Simulation summary

r²SCAN+rVV10 gives Ta2AlLuO8 in P2/m, No. 10 a volume of 11.4 Å³/atom.
HSE06 gives SnAu2STe2 in P3m1, No. 156 a volume of 23.7 Å³/atom.
Buckingham (force field) predicts that anatase TiO2 in I41/amd, No. 141 ((001)-plane biaxial strain: -1.6%) has a volume of 11.2 Å³/atom. As measured, unstrained TiO2 (I41/amd) has a volume of 11.36 Å³/atom (diffraction).
HSE06 gives Cu2CaSeS in C2/m, No. 12 a volume of 18.7 Å³/atom.
r²SCAN+D3(BJ)-ATM predicts that SnInCu in P4/nmm, No. 129 has a volume of 21.1 Å³/atom.
vdW-DF3-opt2 predicts that Hf2SSe2Te in Pm has a volume of 25.7 Å³/atom.
AM05 predicts that Cd2CaC3N6 in C2/m, No. 12 has a volume of 13.7 Å³/atom.
Stillinger-Weber (force field) predicts that Zn4CdS3Te2 in P1 has a volume of 24.2 Å³/atom.
PET-MAD-S 1.6+D3(BJ) (machine-learned potential) gives AlBN2 in Pmn21, No. 31 ((001)-plane biaxial strain: -1.5%) a volume of 7.8 Å³/atom.
HSE06 predicts that Fe8Sb3As in I4mm has a volume of 16.3 Å³/atom.
rVV10 predicts that HfZrSe2Te2 in C2/m (-2.4% biaxial strain in the (100) plane) has a volume of 28.1 Å³/atom.
GFN1-xTB (tight binding) gives AlGa2As3 in I-4m2, No. 119 a volume of 23.2 Å³/atom.
LDA predicts that AlCuNiTi in F-43m, No. 216 has a volume of 12.4 Å³/atom.
r²SCAN+SOC predicts that ZnIn2S2Se2 in P1 has a volume of 25.8 Å³/atom.
r²SCAN+SOC predicts that PbHfO4 in P-421m, No. 113 has a volume of 13.3 Å³/atom.
r²SCAN+D3(BJ) gives TaVCSe2 in P3m1, No. 156 ((11-20)-plane biaxial strain: -0.75%) a volume of 15.8 Å³/atom.